fcc Ir (space group Fm-3m), +3% biaxial strain in the (001) plane; optB88-vdW; density of states within about 0.2 eV of the Fermi level 1.051 states/eV per atom; mean Fermi velocity 7.138 10⁵ m/s; Drude plasma energy (mean over directions) 10.10 eV; Drude plasma energy (in the basal plane) 10.21 eV; Drude plasma energy (along c) 9.858 eV; resistivity times mean free path, ρλ (mean over directions) 3.781 10⁻¹⁶ Ω m² [observed: Ir (Fm-3m): product of resistivity and mean free path = 3.8 10⁻¹⁶ Ω m² (film, 295 K, by Fuchs' model, Fuchs-Sondheimer fit of resistivity against thickness)]
GaInP₂ (space group P3m1); PBE0@PBE; theoretical smallest direct gap 2.067 eV [observed: GaInP2 (alloy, F-43m): band gap = 1.9 eV (295 K)]